Simulation summary

We ran PBEsol on Ge2IrNi2PdSi2 (space group Pm) (ε_biax = +1.5% in the (001) plane) and found that its density of states within about 0.2 eV of the Fermi energy is 0.306 states/eV per atom, its strain energy is 5.104 meV/atom and its mean in-plane stress σ∥ (positive = tensile) is 3.815 GPa. We ran SCAN on MoNbSe3Te (space group P3m1) and found that its density of states within about 0.2 eV of the Fermi energy is 0.636 states/eV per atom. When Ge3Si (space group C2/m) is calculated with GFN1-xTB (tight binding) (remark: without LO-TO splitting), the highest-frequency Γ mode without LO–TO splitting is 382 cm⁻¹. We ran PBE on SrPd (space group Cmcm) and found that its E_f is -0.59 eV/atom. We ran PET-MAD-S 1.6 (machine-learned potential) on Li (space group Fm-3m) and found that its K0 is 14 GPa. Experiment gives Li (Im-3m) a bulk modulus of 13.3 GPa (single crystal, from single-crystal elastic constants). When Hf3ZrN4 (space group Pm-3m) is calculated with PET-OMat-S (machine-learned potential) (remark: without LO-TO splitting), the highest-frequency Γ mode without LO–TO splitting is 497 cm⁻¹. We ran PET-OMat-S (machine-learned potential) on CdCu (space group Pm-3m) (ε_biax = +1% in the (001) plane) and found that its atomic volume is 16.3 Å3/atom. When AlCu2InO4 (space group P-3m1) is calculated with r2SCAN+rVV10, the E_f is -1.74 eV/atom. When AgAl3Ni2 (space group P2/m) is calculated with LAK (remark: doubtful: it includes the strain energy of another functional's geometry), the E_f is -0.25 eV/atom. When Ir3Ni2RuSi3 (space group P3m1) (uniaxial ε_[0001] = -3%, ε⊥ = 0) is calculated with LDA, the density of states within about 0.2 eV of the Fermi energy is 0.671 states/eV per atom. We ran PBE on wurtzite aluminium arsenide and found that its elastic Debye temperature θD is 378.3 K. As measured, AlAs (sphalerite, F-43m) has a Debye temperature of 417 K. We ran PBE on As2Ga3Sb (space group I-4m2) and found that its E_f is -0.25 eV/atom.